| compound | space group | functional | atomic volume [Å3/atom] | experiment |
|---|---|---|---|---|
| Pb₄V₂O₄(Se₂O₅)(SeO₃)₄ | Fdd2, No. 43 | r2SCAN0 | 15.2 | volume 15.07 Å³/atom (296 K, diffraction) |
| sulvanite copper niobium sulfide | - | HSEsol | 20.5 | volume 20.80 Å³/atom (294 K, diffraction) |